DFT results

Formula; Space group; Case; Theory; Remark; Result; measured
CoPd4Ni2Ag; P4mm; -; DFT-r2SCAN; -; average volume per atom 13.7 Å³/atom; -
Ni3CuAl2; P3m1; -1.2% biaxial strain in the (11-20) plane; DFT-HSE06; -; average volume per atom 11.9 Å³/atom; -
hexagonal RbCuSe; P6₃/mmc; -; DFT (LDA); -; enthalpy of formation -0.68 eV per atom; -
InGaAl3Sb5; R3m; -; DFT-HSE06; -; "cell parameter a 4.411 angstrom; c 54.04 angstrom; crystallographic density Dx 4.783 g/cm³; average nearest-neighbour interatomic distance 2.680 angstrom; shortest In–neighbor distance in the first coordination shell 2.762 angstrom; longest In–X distance (X = first-shell neighbor) 2.823 angstrom"; -
AgAuNiSb; P3m1; -; r2SCAN-L; -; "DOS within ~0.2 eV of EF 0.472 states/eV per atom; average Fermi velocity 5.626 10⁵ m/s"; -
monoclinic BaAuAg; C2/m; -2.25% uniaxial strain along [100]; TM; -; DOS within ~0.2 eV of EF 0.397 states/eV per atom; -
4Hb-tantalum disulfide; -; +1.5% biaxial strain in the (0001) plane; HSE06+D3(BJ); -; calculated energy band gap 0.00 eV; -
SrCaPd2CuGe3; P1; -1% uniaxial strain along [001]; DFT-r2SCAN; -; "longest Cu–X distance (X = first-shell neighbor) 2.401 angstrom; average strain perpendicular to the loading direction 0.480 %"; -
cubic MnFe₁₁Ir₄; Pm3̄m; +0.8% biaxial strain in the (001) plane; DFT-r2SCAN; -; "DOS within ~0.4 eV of EF 0.573 states/eV per atom; spin polarisation near the Fermi level -38.69 %; maximum local spin moment 3.559 μ_B; strain energy 1.284 meV per atom; mean in-plane stress σ∥ (positive = tensile) 1.950 GPa"; -
rhombohedral InGa₆As₇; R3m; -2.4% biaxial strain in the (0001) plane, other dimensions held; GW (G0W0 from r2SCAN); -; calculated Eg (direct) 1.321 eV; -
monoclinic GeSnS₂Se₂; Cm; -; HSE06+D3(BJ); -; calculated Eg (direct) 1.292 eV; -
tetragonal HfTiO₄ (hafnium titanate); P4̄2₁m; -1.6% biaxial strain in the (001) plane; DFT-PBEsol; -; "lowest zone-centre optic mode frequency (negative when imaginary) 77.06 cm^-1; average ε∞ 6.204; direction-averaged n(0) 2.491; Δn (ne − no) 0.124"; HfTiO4 (orthorhombic, Pbcn): refractive index 2.2 (film, at 550 nm, annealed, XPS Hf:Ti 0.38:0.62)
Sc6Ru4FeCo; P4/mmm; +3% uniaxial strain along [100], other dimensions held; DFT-PBEsol; -; "DOS within ~0.4 eV of EF 0.915 states/eV per atom; spin polarisation near the Fermi level -19.81 %; maximum local spin moment 1.964 μ_B; σ_uniaxial (tensile > 0) 6.292 GPa"; -
trigonal Mo₃S₂Te₄; P3m1; -; r2SCAN+rVV10; -; enthalpy of formation -0.32 eV per atom; -
rhombohedral KAuC₂N₂; R3̄m; -; PET-OMAD-S (machine-learned potential); without LO-TO splitting; highest optical phonon frequency at Γ 2174 cm^-1; KAuC2N2 (R-3): highest zone-centre phonon 2176 cm⁻¹ (single crystal, 295 K, Raman)
Ba6Bi3Se2; I4/mmm; -; DFT-PBEsol; without LO-TO splitting; highest optical phonon frequency at Γ 175 cm^-1; -